DFT results

Experiment gives unstrained YN (Fm-3m) a band gap of 1.5 eV. vdW-DF gives rock salt yttrium nitride (space group Fm-3m, cubic) (+1.5% equibiaxial strain in (001), other strain components zero) a calculated bandgap energy of 0.33 eV.
HSEsol gives WVS3Se (space group P3m1, trigonal) a calculated bandgap energy of 0.00 eV.
Measurements on NbSe2 (P63/mmc) find a band gap of 0 eV (a metal, no gap). HSE06+D3(BJ) gives 1T-NbSe2 (space group P-3m1) a calculated bandgap energy of 0.00 eV.
GW (G₀W₀@r2SCAN) predicts that LaTeCl (space group Pnma, orthorhombic) has a calculated bandgap energy of 2.03 eV.
HSE06 predicts that Ag4CuAu3Sb4 (space group I-42m, tetragonal) has a calculated bandgap energy of 0.00 eV.
r2SCAN+D3(BJ)-ATM predicts that MgY3Ga2 (space group P4/mmm, tetragonal) has a calculated bandgap energy of 0.00 eV.
r2SCAN+rVV10 predicts that NbNi3 (space group Fmmm) has a calculated bandgap energy of 0.00 eV.
r2SCAN+D3(BJ) gives Ti3S3Se2Te (space group Cm, monoclinic) a calculated bandgap energy of 0.00 eV.
HSE06 gives CaPAs (space group P21/m, monoclinic) a calculated bandgap energy of 0.00 eV.
PBEsol gives K2AcSbS4 (space group P2/m) a calculated bandgap energy of 1.46 eV.
When Cd0.25Zn0.75O (alloy, P63mc) is measured, the band gap is 2.46 eV (film, near-band-edge luminescence). HSEsol predicts that ordered Cd0.25Zn0.75O (space group R3m, rhombohedral) (at the lattice parameters of MgZn3O4) has a calculated bandgap energy of 1.57 eV.
HSEsol predicts that SrLaAgCu (space group F-43m) has a calculated bandgap energy of 0.00 eV.
HSE06 gives V2GaC (space group R3m, rhombohedral) a calculated bandgap energy of 0.00 eV.
r2SCAN gives ZrNbWPd (space group Immm) (-2% uniaxial strain along [010]) a calculated bandgap energy of 0.00 eV.
HSE06+D3(BJ) predicts that TiSnS2Se2 (space group P-3m1) (at 6 GPa) has a calculated bandgap energy of 0.00 eV.
PBEsol gives CaLaPdAg (space group Amm2, orthorhombic) a calculated bandgap energy of 0.00 eV.